Computed values

formula  symmetry  case  functional  remark  result  expt.
Co2 Pd1 Pt1  Pmmm  -  PBEsol+SOC  -  net spin moment 1.09 μB per atom  -
Mo2 Nb3 W2  R-3m  -  HISS  -  cell volume per atom 16.3 Å³ per atom  -
Li4 O5 U1  I4/m  (001) biaxial strain, ε = +1.5%  PBEsol  -  E_strained − E_unstrained 2.045 meV/atom; ⟨σ∥⟩ (tension positive) 2.127 GPa  -
Co5 P5 Ta4  I-4  under an applied pressure of 4 GPa  PBE0  -  calculated Eg 2.58 eV  -
Co1 Ge1 V1  I4mm  -  r2SCAN  -  elastic modulus C13 171.6 GPa; elastic modulus C33 272.8 GPa; elastic modulus C44 103.7 GPa; Poisson's ratio (Hill) 0.333; polycrystalline P-wave velocity 6.099 km s⁻¹; polycrystalline shear wave velocity 3.051 km s⁻¹  -
Cu2 Ge1 Se3  Fdd2  under an applied pressure of 6 GPa  PBEsol  -  density of electronic states g(E) within roughly 0.4 eV on either side of the Fermi level 0.119 states/eV per atom  -
beta-Li3TaO4  C2/c  under an applied pressure of 10 GPa  PBEsol  -  cell volume per atom 8.5 Å³ per atom  Li3TaO4 (C2/c) at ambient pressure: volume = 9.43 Å³/atom (293 K, diffraction)
O  Cmcm  initial structure: P-1  optB88-vdW  -  bulk modulus B 20 GPa  O2 (solid): bulk modulus = 3.6 GPa (7 K)
C6H5NO2  P-1  -  HSE06+D3  -  calculated minimum direct band gap 4.534 eV  -
Be1 Cd4 S5  I-4m2  -  PET-MAD-S 1.6+D3(BJ) (machine-learned potential)  -  wavenumber of the lowest-lying optical phonon at the Brillouin zone centre (negative if imaginary) 35.86 cm⁻¹  -
Se3 Ta2  P2_1/m  (001) biaxial strain, ε = -1.5%  LAK  -  density of electronic states g(E) within roughly 0.2 eV on either side of the Fermi level 0.377 states/eV per atom  -
KF5  I41/amd  -  r2SCAN+D3(BJ)  doubtful: it includes the strain energy of another functional's geometry  heat of formation -0.98 eV per atom  -
La2 Nb1 O8 Ta1  P2  -  HSE06  -  heat of formation -3.37 eV per atom  -
Br6 Mg1 Ti1  R-3  -  r2SCAN  without LO-TO splitting  maximum zone-center phonon frequency (no LO-TO splitting) 265 cm⁻¹  -
CH4N2Te  P2_12_12  under an applied pressure of 0.5 GPa  r2SCAN+D3(BJ)  doubtful  effective mass of electrons 1.31 m_0  -
Au3 In3 Ni3 Pd1  P3m1  -  TASK  doubtful: the average over energy may be far from the value at the Fermi level itself, and can even change the other way  density of electronic states g(E) within roughly 0.2 eV on either side of the Fermi level 0.471 states/eV per atom  -